Calculated properties

1. Sr2ZnWO6 (space group P21/c): r2SCAN, harmonic lowest optical phonon at Γ (negative if imaginary) by r2SCAN 69 cm⁻¹, highest phonon at Γ without the LO shift by r2SCAN 840 cm⁻¹, lowest phonon among the waves that double the cell (negative if imaginary) by r2SCAN 53 cm⁻¹, most imaginary phonon (negative, or 0 if there is none) by r2SCAN 0 cm⁻¹, top of the phonon spectrum by r2SCAN 840 cm⁻¹, mean phonon frequency by r2SCAN 310 cm⁻¹ [lab value: highest zone-centre phonon 855 cm⁻¹ (powder, Raman)]
2. CsBaNbSe₄ (space group P2₁/m): HSE06 hybrid DFT calculated band gap 2.53 eV
3. ReSi₇O₁₆ (space group P1): HSE06 hybrid DFT calculated least direct gap 2.31 eV
4. HfS₃ (hafnium trisulphide) (space group P2₁/m), (001)-oriented surface: HSE06, as a correction to r2SCAN+rVV10 ionisation energy by HSE06 6.44 eV, electron affinity by HSE06 at the most stable face 4.57 eV
5. Zr₆GaC₄ (space group P6₃/mmc): r2SCAN meta-GGA density 6.38 g/cm³, energy above competing phases 39 meV/atom, cohesive energy 7.02 eV/atom, states at Fermi level 0.19 per eV per atom
6. Ti₄AgGaC₂ (space group P6₃/mmc): r2SCAN meta-GGA elongation of the equilibrium shape 1, flatness of the equilibrium shape 1.46, share of the equilibrium shape on its main form of face 41 %, mean surface energy of the equilibrium shape 1.622 J/m², formation energy of a 5 nm particle -0.491 eV per atom, sphericity of the equilibrium shape 0.86
7. Y2GaGe (space group P21/m): r2SCAN meta-GGA elongation of the equilibrium shape 1.11, flatness of the equilibrium shape 1.11, mean surface energy of the equilibrium shape 1.08 J/m², formation energy of a 5 nm particle -0.696 eV per atom, sphericity of the equilibrium shape 0.87
8. CaSn₂P₂ (space group P6₃/mmc): r2SCAN+rVV10 magnetic moment 0.00 μB/atom
9. MgSi₁₂O₂₄ (space group P1), no spin: r2SCAN meta-GGA formation energy -2.84 eV/atom
10. SrPdZn (space group Imma), no spin: r2SCAN meta-GGA volume 20.8 Å³/atom
11. NiIr₃Si₂ (space group P2₁/m): r2SCAN meta-GGA formation energy -0.50 eV/atom
12. Mn₂CoPb₃ (space group Cmmm): r2SCAN meta-GGA formation energy 0.15 eV/atom
13. Ag₂Ga₂Se₃S (space group C2): a search for surface states (r2SCAN+rVV10) (remark: may differ on a face or cut of like energy) calculated semilocal surface band gap 1.17 eV
14. InGaSeS (space group R3m): r2SCAN+rVV10 bulk modulus 32 GPa
15. GeI₂F₂ (space group C2/c): r2SCAN+rVV10 magnetic moment 0.00 μB/atom
16. U3Fe6Ge2 (space group Im-3m): r2SCAN meta-GGA magnetic moment 0.43 μB/atom
17. Cu₂B₂SeS₃(101) surface (space group C2): r2SCAN meta-GGA surface energy 0.42 J/m2
18. Co₈RuGe₈Te₇ (space group P1): r2SCAN meta-GGA formation energy 0.01 eV/atom
19. CaNiGe₂(111) surface (space group Cmcm), no spin: r2SCAN meta-GGA work function 4.08 eV
20. Ca₂Ni₁₂P₇(101̄0) surface (space group P6̄): r2SCAN meta-GGA adsorption energy of F by r2SCAN -2.203 eV
21. Cu₄Al₄(TeO₄)(SO₄)₇ (space group Cm), gap: own, wavelength: 589, thickness: 500: r2SCAN with independent particles and r2SCANh's gap spread of the onset of absorption between polarisations 0.47 eV, absorption coefficient at 589 nm 2.01 per μm, limiting solar efficiency of a film 500 nm thick 12.6 %, electronic permittivity by independent particles 2.82
22. Mn₂Fe₃Al₄(0001) surface (space group P3̄m1): r2SCAN meta-GGA surface energy 1.86 J/m2
23. Hf15HgC8N8 (space group P1): r2SCAN meta-GGA calculated band gap 0.00 eV
24. BaMg2 (space group P63/mmc), (0001) surface: r2SCAN meta-GGA work function 2.23 eV